Calculated properties

HSE03 predicts that MgZnBi4O12 (Pm) (+0.8% biaxial strain in the (001) plane) has a calculated bandgap energy of 0.80 eV. revTPSS predicts that SrCaTiSnO<sub>6</sub> (No. 99) (remark: doubtful) has an electron band mass of 0.66 m_e. r²SCAN gives Au<sub>4</sub>GeSiSb<sub>4</sub> (No. 38) a density of states within about 0.2 eV of the Fermi energy of 0.345 states/eV per atom. DFT-LDA gives RuIrO4 (Cmmm) a density of states within about 0.2 eV of the Fermi energy of 0.475 states/eV per atom. r2SCAN0 gives ScAlB<sub>2</sub>N<sub>4</sub> (No. 6) (-1% uniaxial strain along [001]) a calculated minimum vertical band gap of 4.670 eV. HSE06@PBE gives InGaSe<sub>2</sub> (No. 23) (+1% biaxial strain in the (001) plane) a calculated minimum vertical band gap of 0.589 eV. GGA-PBEsol predicts that Rb2AgInCl6 double perovskite (lattice fixed to that of Cs2AgInCl6) (remark: without LO-TO splitting) has a highest optical phonon frequency at Γ of 277 1/cm. GGA-PBE predicts that Cd<sub>2</sub>Zn<sub>5</sub>S<sub>6</sub>Se (No. 160) has an electron band mass of 0.13 m_e. MACE-MPA-0 (machine-learned potential) predicts that GaInPSb (No. 160) has a volume per atom of 28.0 Å³/atom. SevenNet-0 (machine-learned potential) gives SrLa2Cu2O6 (I4/mmm) an E<sub>f</sub> of -2.31 eV atom⁻¹. GGA-PBE predicts that Tl<sub>2</sub>ClI (No. 123) has an electron band mass of 0.41 m_e. MACE-MPA-0 (machine-learned potential) gives ZrMoN2 (P-3m1) (-1% uniaxial strain along [1-100]) an E(ε) − E(0) of 0.920 meV per atom and a uniaxial tensile stress (negative in compression) of -2.626 GPa. WC gives Co3Pd (P-6m2) a density of states within about 0.2 eV of the Fermi energy of 1.030 states/eV per atom, a mean carrier speed at the Fermi energy of 2.902 10⁵ m/s, a spin polarization near E<sub>F</sub> of -69.66 % and a largest local magnetic moment (spin contribution) of 1.826 Bohr magnetons. SevenNet-l3i5 (machine-learned potential) predicts that Y<sub>2</sub>Sc<sub>2</sub>GaN<sub>5</sub> (No. 160) has a K<sub>0</sub> of 185 GPa. GGA-PBEsol predicts that Ba<sub>2</sub>ZrTiO<sub>6</sub> (No. 123) (at 6 GPa) (remark: doubtful) has a direction-averaged hole mass m<sub>h</sub> (harmonic mean) of 1.191 m_e. WC predicts that HfSiC<sub>2</sub> (No. 156) has a direction-averaged hole mass m<sub>h</sub> (harmonic mean) of 0.732 m_e. Measurements on CdTe (P63mc) find a band gap of 1.47 eV (film, UV-Vis absorption). GGA-PBEsol gives wurtzite CdTe (P63mc) (+1% biaxial strain in the (11-20) plane) a calculated minimum vertical band gap of 0.590 eV. When unstrained AlSb (F-43m) is measured, the highest zone-centre phonon is 319 cm⁻¹ (infrared reststrahlen reflectivity). r²SCAN predicts that aluminum antimonide (-2.4% uniaxial strain along [110]) (remark: without LO-TO splitting) has a highest optical phonon frequency at Γ of 320 1/cm. GGA-PBEsol predicts that TiAlC<sub>2</sub> (No. 123) has a calculated bandgap energy of 0.00 eV. PBE+D3(BJ) gives Mo3ReS4Se4 (P3m1) an a-axis lattice constant of 3.199 angstrom, a c lattice constant of 24.70 angstrom, a theoretical density of 6.965 g/cm³, a mean nearest-neighbour (NN) spacing of 2.440 angstrom, a shortest S nearest-neighbour distance of 2.367 angstrom and a first-shell S bond distance (max.) of 2.405 angstrom. PBE+D3 predicts that Ba2O3 (I41md) has an arithmetic mean of the Voigt and Reuss shear moduli of 24.57 GPa, a VRH Young's modulus of 64.47 GPa, a C<sub>11</sub> of 92.29 GPa, a C<sub>12</sub> of 18.46 GPa and a C<sub>13</sub> of 50.33 GPa. GGA-PBE gives ScAl<sub>3</sub>O<sub>6</sub> (No. 164) (at 8 GPa) a change in cell volume of -3.613 %. GGA-PBEsol predicts that Y<sub>3</sub>CCl<sub>5</sub> (No. 189) (remark: doubtful) has a direction-averaged hole mass m<sub>h</sub> (harmonic mean) of 0.535 m_e. r²SCAN predicts that La<sub>3</sub>MnPbO<sub>8</sub> (No. 63) has a largest local magnetic moment (spin contribution) of 1.730 Bohr magnetons. GGA-PBEsol predicts that SnSi<sub>4</sub>C<sub>5</sub> (No. 44) (-0.5% biaxial strain in the (001) plane) has a direction-averaged hole mass m<sub>h</sub> (harmonic mean) of 0.581 m_e, an E(ε) − E(0) of 0.702 meV per atom and a mean in-plane stress σ<sub>∥</sub> (positive = tensile) of -1.936 GPa. r²SCAN predicts that Ga<sub>5</sub>AlP<sub>6</sub> (No. 21) (+2.4% biaxial strain in the (001) plane, other dimensions held) has an electron band mass of 0.32 m_e. GGA-PBE gives SrCaHf2O6 (P4/mmm) (remark: doubtful: it includes the strain energy of another functional's geometry) an E<sub>f</sub> of -3.31 eV atom⁻¹. MACE-MPA-0 (machine-learned potential) gives WHf3O8 (Cmmm) a frequency of the lowest Γ-point optical mode (negative values denote imaginary frequencies) of 87.29 1/cm. PET-OMat-S (machine-learned potential) predicts that Ta5MoC6 (C2/m) has a volume per atom of 11.1 Å³/atom. PBE0@PBE gives Na<sub>2</sub>HfMoO<sub>6</sub> (No. 146) a calculated minimum vertical band gap of 4.341 eV. GGA-PBEsol predicts that LiV2O4 (P21/m) (-3% uniaxial strain along [001]) has a density of states within about 0.4 eV of the Fermi energy of 0.527 states/eV per atom, a spin polarization near E<sub>F</sub> of 84.70 % and a largest local magnetic moment (spin contribution) of 1.347 Bohr magnetons. GGA-PBEsol predicts that Ni2GaSb (Pmn21) has an a-axis lattice constant of 3.666 angstrom, a cell length b of 5.512 angstrom, a c lattice constant of 5.834 angstrom, a theoretical density of 8.701 g/cm³ and a mean nearest-neighbour (NN) spacing of 2.421 angstrom.